DFT results

Ni3Sc4Si [Pmm2] by DFT-r2SCAN => formation energy -0.55 eV/atom
6H-perovskite Ru2GdBa3O9 by DFT-HSE06 => calculated E_g^dir 1.54 eV
Cr2VC2 [Cmcm], (001) facet, no spin by DFT-PBEsol => surface energy σ 2.68 J/m^2
Zn3Co [I4/mmm] by DFT-r2SCAN => modulus of rigidity 57 GPa, Young's modulus E 149 GPa
Sc2TeSe2 [Immm] by r2SCAN+rVV10 => average volume per atom 26.6 Å³/atom
CoLaO3 [C2/c] by r2SCAN+U => formation energy -2.54 eV/atom [experiment: CoLaO3 (R-3c): formation enthalpy = -1232 kJ/mol, or -2.554 eV/atom (powder, 298.15 K, acid solution calorimetry)]
Ga4RuCo3 [Pmmm] by DFT-r2SCAN => theoretical density 9.46 g/cc, E_compound − E_competing phases 28 meV/atom, atomization energy per atom 4.21 eV/atom, electronic DOS g(E_F) 0.25 per eV per atom
huebnerite WMnO4 by DFT-r2SCAN => net magnetization 0.00 μB/atom
Ni2CuTe4 [Fd-3m] by DFT-r2SCAN => net magnetization 0.00 μB/atom
Ca2SiO4 [P-3m1] by diffusion Monte Carlo on cohesion (with LDA's fixed nodes) => cohesive energy E_coh from diffusion quantum Monte Carlo 6.07 eV/atom
RuTiBiO6 [P312] by DFT-r2SCAN => net magnetization 0.00 μB/atom
Sn4Pd15Y [P4/mmm], (113) facet by DFT-r2SCAN => surface energy σ 1.41 J/m^2
VK3O4 [Fmm2], no spin by DFT-HSE06 => calculated E_gap 5.56 eV
pyrophanite (TiMnO3), u: 10.0, double counting: following, bands: pbesol, kelvin: 600 by PBEsol+DMFT at 600 K with U = 10 eV => magnetic-ion character at the poorer band edge in DMFT, set to 0 if gapless or if a wide band determines the gap 0.00 %
RuKO4 [I41/a] by DFT-r2SCAN => frequency of the lowest Γ-point optical mode 64 cm⁻¹, highest zone-centre vibrational wavenumber excluding the longitudinal-optical (LO) shift 907 cm⁻¹
FeNi2B [Pnma] by DFT-r2SCAN => maximum local magnetic moment 2.76 μB, magnetic polarization J 1.01 T, unsigned degree of spin polarisation at E_F 39 %, energetic preference for ferromagnetism over the lowest-lying alternative ordering 33.9 meV per magnetic atom
Ga2Mg3Se6 [R3] by a learned potential, Reuss's bound at 300 K, on a structure that the potential relaxed and DFT didn't => K_R (300 K, MLIP) 37.1 GPa
Bi2SrO6 [P-31m] by r2SCAN, quasi-harmonic to first order => α_c (300 K, r²SCAN) 11.3 10⁻⁶/K
AsS5Br [P1] by DFT-HSE06 => calculated E_gap 2.91 eV
SnPO3F [P21/c] by HSE06+D3 => average volume per atom 14.8 Å³/atom [experiment: volume = 14.88 Å³/atom (diffraction)]
K2Al2O7H6 [Aea2] by DFT-r2SCAN => theoretical density 2.19 g/cc, E_compound − E_competing phases -7 meV/atom, atomization energy per atom 4.43 eV/atom [experiment: K2Al2O7H6 (phase not stated): density = 2.13 g/cm³ (298 K)]
LiSi3P3 [Pbam], (010) facet by DFT-r2SCAN => surface energy σ 0.20 J/m^2
TaCu2TlS4 [Ama2] by r2SCANh => calculated E_gap 2.66 eV
monoclinic Cr3Se4 by r2SCAN+rVV10 => average volume per atom 19.7 Å³/atom